At the HSEsol level, double perovskite Cs2AgInF6 in Fm-3m shows a formation energy per atom of -2.50 eV atom⁻¹.
According to r²SCAN, Ag₅Ti₃Sr in Pmma has a density of 7.03 g/cc, an energy above the convex hull of competing phases of 31 meV atom⁻¹ and a total DOS at the Fermi energy of 0.36 per eV per atom.
According to r²SCAN, a (100)-oriented Na₂Se₂O₇ surface in C2/c has a surface energy σ of 0.10 J/m².
At the GGA-PBEsol level, a (120)-oriented Ga₂Ni₃As surface in Pnma (non-spin-polarized) shows a surface energy σ of 1.49 J/m².
At the r²SCAN level, Cr₂V₂O₁₀BP in C2 shows a max. AM spin splitting of 0.45 eV, an average AM spin splitting of 0.085 eV and an E(lowest non-altermagnetic order) − E(lowest altermagnetic order) of 1.7 meV per magnetic atom.
At the r²SCAN level, Ga₈As₇N in F4̄3m shows a formation energy per atom of -0.34 eV atom⁻¹.
At the r²SCAN level, Pd5C3Bi in C2 shows a formation energy per atom of -0.10 eV atom⁻¹.
According to r²SCAN, Ta4C3 in R-3m has a density of 14.69 g/cc, an energy above the convex hull of competing phases of 17 meV atom⁻¹, a cohesive energy of 8.51 eV atom⁻¹ and a total DOS at the Fermi energy of 0.31 per eV per atom.
At the r²SCAN+rVV10 level, AuInMoS4 in P1 shows an average volume per atom of 21.3 Å³/atom.
According to r²SCAN, RuBaO₄ in P2₁/c has an average volume per atom of 17.2 Å³/atom.
According to r²SCAN+rVV10, Bi₂Hg₃P₄ in P1̄ has an average volume per atom of 25.3 Å³/atom.
At the r²SCAN level, BeCo₄Si₈ in Pm3̄m shows an average volume per atom of 11.8 Å³/atom.
At the r²SCAN+rVV10 level, TaFe₃Se₅ in P2₁ shows a theoretical smallest direct gap of 0.27 eV.
At the r²SCAN+rVV10 level, SnZnS in Pmm2 (non-spin-polarized) shows an average volume per atom of 21.8 Å³/atom.
According to r²SCAN+rVV10, MoTi₂As₅ in C2/m has an average volume per atom of 17.2 Å³/atom.
At the r²SCAN+U level, InCoBaO₄ in P1 (remark: the magnetic order is undecided) shows a largest site-resolved magnetic moment of 2.84 μ_B and a saturation magnetic polarisation Js of 0.17 T.
At the PBEsol+DMFT at 600 K, paramagnetic level, CrTa17N9 in P1 shows an instantaneous local moment (DFT+DMFT) of 3.11 μ_B and a long-time local moment from DMFT of 2.58 μ_B.
According to r²SCAN, a (010)-oriented Bi₂HgSrCs₂ surface in Pmc2₁ has a valence band maximum below the vacuum level of 2.08 eV.
At the r²SCAN+rVV10 level, RuO3 in P21 shows a density of 4.23 g/cc, an energy above the convex hull of competing phases of 207 meV atom⁻¹ and a cohesive energy of 4.55 eV atom⁻¹.
According to r²SCAN+U+rVV10, ZnSb3O5F in Cc has a total magnetic moment per atom of 0.00 Bohr magnetons per atom.
At the r²SCAN level, Ba2MnAlN3 in P63mc shows a total magnetic moment per atom of 0.42 Bohr magnetons per atom.
Experiment gives K3HSe2O8 (C2/c) a volume of 15.53 Å³/atom (diffraction). At the r²SCAN level, K₃HSe₂O₈ in C2/m shows an average volume per atom of 15.4 Å³/atom.
According to r²SCAN, Co₂Mn₃Si in Fd3̄m has a shear modulus of 100 GPa and an E of 244 GPa.
According to HSE06+D3, Mg₉Sb₄As₂ in C2/m has a formation energy per atom of -0.52 eV atom⁻¹.
At the r²SCAN level, TaHf₂MnN₅ in Cmcm shows an average volume per atom of 11.2 Å³/atom.
According to r²SCAN+U, Sc3MoO6 in R-3 has a theoretical band-gap energy of 3.04 eV.
According to r²SCAN, InCu₂LaO₅ in Pc has an average volume per atom of 13.4 Å³/atom.
According to r²SCANh, needle-like HfSrSe₃ has a formation energy per atom of -1.92 eV atom⁻¹.
According to r²SCANh, AlLiH₄ in Pnc2 has a total magnetic moment per atom of 0.00 Bohr magnetons per atom.
At the r²SCAN level, MnTa₇Ti₄ in P4₂/mmc shows an average volume per atom of 17.7 Å³/atom.
According to r²SCAN, Ir₂GaFe₃O₉ in P6₃/mcm has a shear modulus of 78 GPa and an E of 207 GPa.
According to r²SCAN, AlNi₆Si in P4/mmm has a formation energy per atom of -0.43 eV atom⁻¹.